DFT results

PBE predicts that GeMoCSn (space group #25) has a ΔEf of 0.69 eV/atom.

HSE06@PBE predicts that Mo4S3Se5 (space group Pm) (-1% uniaxial strain along [100]) has a calculated band gap of 1.20 eV.

HSE06@PBE gives a sheet of CaSnO2 a valence band maximum below the vacuum level of 4.46 eV.

TPSS predicts that ScAl3O6 (space group #146) (remark: doubtful) has an orientationally averaged effective hole mass (harmonic average) of 1.017 m0.

PBEsol gives In2AuGaP4 (space group #25) (+2.4% biaxial strain in the (100) plane) an average volume per atom of 23.4 Å³/atom.

optB88-vdW gives CdF2 (space group Pnma) (on the lattice of CaF2) a calculated Eg^dir of 2.839 eV. Measurements on unstrained CdF2 (Fm-3m) find a smallest direct gap of 8.7 eV.

rSCAN predicts that SiGeAs2O (space group #4) (remark: doubtful: it includes the strain energy of another functional's geometry) has a ΔEf of -0.60 eV/atom.

rSCAN gives SnGe2 (space group #139) (remark: doubtful: it includes the strain energy of another functional's geometry) a total-energy difference E − E_P3m1 of 384.6 meV atom⁻¹.

PBE gives AuCo4GaS8 (space group #216) an orientationally averaged effective hole mass (harmonic average) of 2.563 m0, a Hill shear modulus of 49.93 GPa, a VRH-averaged elastic modulus E of 129.9 GPa, an elastic stiffness constant C11 of 164.5 GPa and an elastic stiffness constant C12 of 81.03 GPa.

PET-OMat-S (machine-learned potential) predicts that HfWTi2O8 (space group #65) (-3% uniaxial strain along [100]) has a strain energy Es of 14.39 meV atom⁻¹ and a uniaxial tensile stress (negative in compression) of -13.58 GPa.

PBE predicts that Pb2HfGeN4 (space group #8) (+3% uniaxial strain along [100], other dimensions held) has an effective mass of electrons of 0.55 m0.

PBE predicts that Ga3Al3N5Sb (space group #156) has a ΔEf of -0.62 eV/atom.